Compound	Space group	Case	Functional	Remark	Result	observed
Eu1 O6 Sr1 Ti2	I4̄2m	-	AM05+U	-	highest spin magnetic moment among all atomic sites 6.708 μB	-
Pb3 Se2 Sn2 Te3	I4mm	-	PBEsol	doubtful: the gap is so narrow that the bands may be inverted	average electron effective mass 0.22 m₀	-
Al1 B2 P2 Sb1	P3m1	under 10 GPa	PBE+D3(BJ)	-	lowest zone-center optical phonon frequency (negative if imaginary) 84.85 cm⁻¹	-
LiPb	Fd-3m	-	PBEsol	-	volume 25 Å3/atom	LiPb (R-3m): volume 22.21 Å³/atom (diffraction)
ordered PdGe₀.₅Si₀.₅	Pmc2₁	-	PBEsol	-	volume 15 Å3/atom	-
indium sesquioxide (In₂O₃)	C2/m	uniaxial strain ε = +1% along [001]	HSE06@PBE	-	computed lowest direct band-gap energy E_dir 2.480 eV	unstrained In2O3 (Ia-3): band gap 2.6 eV
gallium monotelluride (GaTe)	-	freestanding sheet	PBE	-	ionisation energy 5.3 eV	-
CaZnO2	Cmmm	-	LDA	-	lowest zone-center optical phonon frequency (negative if imaginary) 58.80 cm⁻¹	-
Bi1 Sb1 Te3	-	freestanding sheet	TPSS	-	computed lowest direct band-gap energy E_dir 1.127 eV	-
Ag1 Co3	Pmmm	+3% equibiaxial strain in (001)	PBE	-	magnetic moment 1.3 Bohr magnetons per atom	-
rutile vanadium(IV) oxide	-	-	PBEsol	-	volume 10 Å3/atom	volume 9.77 Å³/atom (diffraction)
Cu3TeS3Cl	R3m	+1% biaxial strain in the (11-20) plane	PW91	-	average electron effective mass 0.38 m₀	-
C2 N2 Nb3 W1	Pm	-	PBEsol	-	electronic density of states near the Fermi level (within about 0.2 eV) 0.374 states/eV per atom	-
O6 Pb2 Sn1 Zr1	P4mm	-	r2SCAN	-	average electron effective mass 0.35 m₀	-
Cs2SnBr6	Fm-3m	on the lattice of Cs2SnI6	HSEsol	-	computed bandgap energy 2.8 eV	-
dicesium chromium tetrachloride (Cs₂CrCl₄)	I4/mmm	+1% equibiaxial strain in (001)	PBE	-	volume 33 Å3/atom	-
Cd2 I1 P1	P3m1	-1.6% equibiaxial strain in (0001)	rev-vdW-DF2	-	lowest zone-center optical phonon frequency (negative if imaginary) 27.10 cm⁻¹	-
ordered Sn₀.₄Si₀.₆C	P3m1	-	PW91	doubtful: it includes the strain energy of another functional's geometry	E_f 0.3 eV atom⁻¹	-
Co2 Ni1 Pd1	Cmmm	-	PBEsol	-	electronic density of states near the Fermi level (within about 0.2 eV) 1.139 states/eV per atom; average Fermi velocity 3.090 10⁵ m/s; spin polarization near the Fermi level -75.15 %; highest spin magnetic moment among all atomic sites 1.756 μB	-
Al2 Fe3 La5	I2₁3	-	PBE	-	E_f -0.1 eV atom⁻¹	-
ordered Ge₀.₂₅Si₀.₇₅	R3m	-	r2SCAN	-	cell parameter a 3.885 Å; lattice constant c 19.03 Å; theoretical density 3.143 g cm⁻³; average nearest-neighbor distance 2.366 Å	-
C4 Li5 Ni2 Rh6	Cmmm	-	PBE	-	highest spin magnetic moment among all atomic sites 0.000 μB	-
ordered Sn₀.₅Ge₀.₅Se₀.₅Te₀.₅	-	freestanding sheet, uniaxial strain εyy = +1.6%, y in-plane and ⊥ shortest lattice vector	PBE+D3(BJ)	-	computed bandgap energy 0.8 eV	-
Al4SeS3	P-3m1	P-3m1 order with 0% unlike pairs	PBE+D3(BJ)	-	energy relative to the P3m1 ordering -0.180 meV atom⁻¹	-
ordered Ga₂.₅Al₀.₅NP₂	Cm	-	MACE-MPA-0 (machine-learned potential)	without LO-TO splitting	maximum zone-center phonon frequency (no LO-TO splitting) 437 cm⁻¹	-
As2 H1 K1 O6	P2₁/c	+3.6% equibiaxial strain in (100)	PET-OMat-S (machine-learned potential)	-	strain-induced change in total energy 6.214 meV atom⁻¹; average in-plane stress (σxx + σyy)/2 (tensile > 0) 1.838 GPa	-
lithium iodide (LiI)	Fm3̄m	under 4 GPa	r2SCAN	-	cell parameter a 5.734 Å; theoretical density 4.715 g cm⁻³; average nearest-neighbor distance 2.867 Å; distance from iodine to the closest atom in its first coordination shell 2.867 Å; longest I–X distance (X = first-shell neighbor) 2.867 Å; volumetric strain -12.47 %	LiI (Fm-3m) at ambient pressure: density 4.061 g/cm³ (single crystal, 298 K); LiI (rock salt, Fm-3m) at ambient pressure: a = 6 Å (X-ray diffraction)
As4 I1 K1 O6	P6/mmm	+1.5% equibiaxial strain in (0001)	HSE06@PBE	-	computed lowest direct band-gap energy E_dir 3.561 eV	-
Pd1 Pt1 S2 Se2	-	freestanding sheet, +0.8% in-plane biaxial strain	PBEsol	doubtful: the cell may not be fully relaxed	computed bandgap energy 1.1 eV	-
NaSn3	Pm-3m	-2.4% uniaxial strain along [001]	MACE-MPA-0 (machine-learned potential)	without LO-TO splitting	maximum zone-center phonon frequency (no LO-TO splitting) 155 cm⁻¹	-
Hf1 O5 W1	Pmn2₁	-	r2SCAN	doubtful	orientationally averaged effective hole mass (harmonic average) 1.912 m₀	-
Li1 Mg1 Pt1 Sn1	F4̄3m	-	revPBE	-	volume 17 Å3/atom	volume 16.36 Å³/atom (diffraction)